Formula, Symmetry, System, Method, Result, measured
thortveitite-type In2Ge2O7, C2/m, -, MACE-MPA-0 (machine-learned potential), formation enthalpy -1.79 eV per atom, -
wurtzite AlSb, P63mc, -2% biaxial strain in the (10-10) plane, GGA-PBEsol, V/N 28.3 Å³ per atom, unstrained AlSb (F-43m): volume = 28.86 Å³/atom (diffraction)
AlB2N3, Amm2, -, rev-vdW-DF2, formation enthalpy -1.04 eV per atom, -
Al3P2As, P3m1, -, PW91, V/N 21.7 Å³ per atom, -